Crystal	Symmetry	Method	Remark	Result	observed
tetragonal AuNb2TiN	P4/mmm	r2SCAN	-	volume-normalised absorption cross-section of a small spherical particle in water over 400–700 nm 13 μm²/μm³; volume-normalised absorption cross-section of a small spherical particle in water over 700–1350 nm 4.1 μm²/μm³	-
NaLi4ReO6	C2/m	r2SCAN	-	calculated minimum direct band gap with spin-orbit coupling 2.63 eV	-
monoclinic C4H18B12	C2/c	r2SCAN+rVV10	-	b-axis hole mass mh,b 3.8 m₀; m* of holes at 3° from the c-axis 5.6 m₀	-
Sc2VO4(AsO4)	I-4m2	r2SCAN shifted to the HSE06 gap	-	refractive index extrapolated to infinite wavelength 2.02; high-frequency dielectric constant 4.10; index of refraction n for 589 nm light 2.07; static electronic birefringence 0.155; birefringence Δn at 589 nm 0.167; Vd 31	-
tetragonal Rh14NiMn	P4/mmm	r2SCAN	-	maximum ρλ over the transport axes 8.58 ×10⁻¹⁶ Ω m²; current spin polarisation P -25 %	-
orthorhombic AuLi3S2	Ibam	r2SCAN shifted to the HSE06 gap	-	a-axis refractive index at 589 nm 2.43; refractive index along the b axis at 589 nm 2.41; refractive index at 589 nm for light polarized along c 2.46	-
orthorhombic Sn4Sb3Te	Cmmm	r2SCAN+rVV10	-	C11 95.0 GPa; C12 22.3 GPa; C13 56.1 GPa; C22 128 GPa; C23 19.2 GPa; C33 97.6 GPa	-
hexagonal GaTaTi2C2	P63/mmc	r2SCAN	metallic, and in good metals electrons carry most of the heat	bulk/shear modulus ratio 1.42; compressional wave velocity 6.68 km s⁻¹; vt 4.02 km s⁻¹; average sound velocity 4.45 km s⁻¹; Debye temperature (ΘD) 567 K; minimum lattice thermal conductivity 1.5 W/mK	-
Au4GeBi5	C2/m	r2SCAN+rVV10	-	DOS at the Fermi level 0.44 per eV per atom	-
hexagonal In6Sr2BaO12	P-6	r2SCAN shifted to the HSE06 gap	-	refractive index extrapolated to infinite wavelength 1.99; high-frequency dielectric constant 3.97; index of refraction n for 589 nm light 2.04; static electronic birefringence 0.027; birefringence Δn at 589 nm 0.026; Vd 28	-
rhombohedral TiNiF6	R-3	r2SCAN+U	-	hull distance 0.0 meV per atom; calculated density 3.63 g cm⁻³	-
tetragonal Al8Pd4Ba	I4/mmm	r2SCAN	-	Drude plasma frequency 4.21 eV; root-mean-square Fermi velocity 6.83 ×10⁵ m/s; interconnect figure of merit ρλ 20.6 ×10⁻¹⁶ Ω m²; lowest Drude plasma frequency 3.62 eV; ωp,max 4.47 eV; best-axis ρλ 18.9 ×10⁻¹⁶ Ω m²	-
orthorhombic Au6Ca2Sr	Immm	r2SCAN	-	interband contribution to ε2 at 3 eV 8.3; interband contribution to ε2 at 5 eV 5.7	-
rhombohedral Zn2Mg2BaGe2	R-3m	r2SCAN	-	C11 84.3 GPa; C12 40.7 GPa; C13 23.6 GPa; C33 99.1 GPa; C44 36.7 GPa; C14 14.1 GPa	-
monoclinic Al2Ga5	C2/c	r2SCAN	-	real part of the dielectric function at 633 nm -37; Im(ε) at 633 nm 33	-
tetragonal AuMg4	I4/m	r2SCAN	-	Mg–Au nearest-neighbor distance 2.80 Å	-
monoclinic SnPt2SrSb	P21/m	r2SCAN	-	E_f -0.85 eV/atom	-
monoclinic InCu3K2F12	C2/m	r2SCAN	-	mean Bader basin volume V_Bader of K 22.0 Å³; mean Bader basin volume V_Bader of Cu 8.5 Å³; mean Bader basin volume V_Bader of In 11.4 Å³; mean Bader basin volume V_Bader of F 14.9 Å³	-
monoclinic SnAsN	P21/c	HSE06	-	calculated energy gap including spin-orbit interaction 0.00 eV	-
triclinic CuBaP2O7	P-1	r2SCAN	-	V/N 13.0 A^3/atom	volume = 12.84 Å³/atom (diffraction)
Zr2Fe2Ni5	C2/m	r2SCAN	-	C46 8.1 GPa	-
TlScP2S6	Fdd2	r2SCAN+rVV10	-	electric field gradient Vzz at P 0.21 ×10²¹ V/m²; asymmetry parameter η of the P EFG tensor 0.15	-
orthorhombic Pd3ZrGe2	Pmc21	r2SCAN	-	DOS at the Fermi level 0.56 per eV per atom	-
orthorhombic Ni2Sc6Ge	Immm	r2SCAN	-	unscreened Drude ħω_p 1.43 eV; lowest unscreened intraband plasma energy over electric-field directions 1.32 eV; energy of the lowest plasmon mode 14.13 eV; solar absorptance of an opaque sample 45 %; daylight transmittance of a 10 nm film 27 %; energy width ΔE of the hyperbolic window 0.00 eV	-